lithium calcium gallium nitride (LiCaGaN2) [#14], at 300 K
functional: DFT (r2SCAN)
phonon thermal conductivity in the a direction inside one 100 nm grain: 4.8 W m⁻¹ K⁻¹
single-grain lattice thermal conductivity κ_l (b axis, 100 nm grain): 4.4 W m⁻¹ K⁻¹
lattice thermal conductivity along the c axis within a single 100 nm grain: 5.9 W m⁻¹ K⁻¹

YAg3P2S8 [C2/c]
functional: DFT (r2SCAN)
highest LO frequency of the IR-active modes: 585 cm^-1

zirconium triselenide [#63]
functional: r2SCAN+rVV10
remark: without LO-TO splitting
highest Γ-point phonon frequency: 302 cm^-1
lab value: ZrSe3 (monoclinic quasi-1D ZrSe3, P21/m): highest zone-centre phonon = 300 cm⁻¹ (Raman scattering)

CdCN3H6I3 [#9]
functional: r2SCAN+rVV10
spontaneous polarization: 9.2 μC cm⁻²
barrier height for polarisation switching, upper bound: 3.7 meV per atom
upper limit on the depth of the polar energy well: 2.1 meV per atom
upper limit of the intrinsic coercive field: 14.7 MV/cm
total-energy difference E(nonpolar reference) − E(polar): 2.1 meV per atom

platinum lead silicide (Pt5PbSi) [#123]
functional: HSE06 + spin-orbit coupling
intrinsic σ/τ along the a axis at room temperature: 110 ×10¹⁸ per Ω m s
intrinsic σ/τ along the a axis at 600 K: 110 ×10¹⁸ per Ω m s
intrinsic σ/τ along the a axis at 900 K: 120 ×10¹⁸ per Ω m s
σ_cc/τ at zero doping and T = 300 K: 200 ×10¹⁸ per Ω m s
σ_cc/τ at zero doping and T = 600 K: 200 ×10¹⁸ per Ω m s
σ_cc/τ at zero doping and T = 900 K: 210 ×10¹⁸ per Ω m s

Ti2GeC MAX phase [P63/mmc]
functional: DFT (r2SCAN)
Ti–C nearest-neighbor distance: 2.12 Å
Ti–Ge nearest-neighbor distance: 2.73 Å

BiCu2F6 [C2/m]
functional: DFT (r2SCAN)
Cu–F nearest-neighbor distance: 1.95 Å
Bi–F nearest-neighbor distance: 2.29 Å

chalcopyrite LiGaTe2 [I-42d]
functional: r2SCAN and r2SCAN+rVV10
highest LO frequency of the IR-active modes: 345 cm^-1

Ag-Au-In compound Ag4Au4In [#139]
functional: DFT (r2SCAN)
averaged Ag self-IFC: 75 N/m
averaged Au self-IFC: 74 N/m
averaged In self-IFC: 77 N/m

D019 Fe3Sn, Fe 2p photoelectron line, reference: LaFePO, in space group 129
functional: DFT (r2SCAN)
binding energy relative to the Fermi level: 707.24 eV
core-electron binding energy shift (ΔCEBE): 0.44 eV
initial-state component of the XPS chemical shift: 0.29 eV
screening contribution to the core-level shift: 0.15 eV

alpha-V2O5 [Pmmn], at 300 K
functional: r2SCAN+rVV10
median free path of the heat carriers: 15 nm
median v_g (heat carriers): 3.3 km/s
median lifetime of heat-carrying phonons: 4.6 ps

monazite-type strontium selenate, electron carriers
functional: r2SCAN + spin-orbit coupling
peak τ-scaled power factor σS²/τ at room temperature: 3.0 ×10¹⁰ W/(m K² s)
peak τ-scaled power factor σS²/τ at 600 K: 8.1 ×10¹⁰ W/(m K² s)
peak τ-scaled power factor σS²/τ at 900 K: 14 ×10¹⁰ W/(m K² s)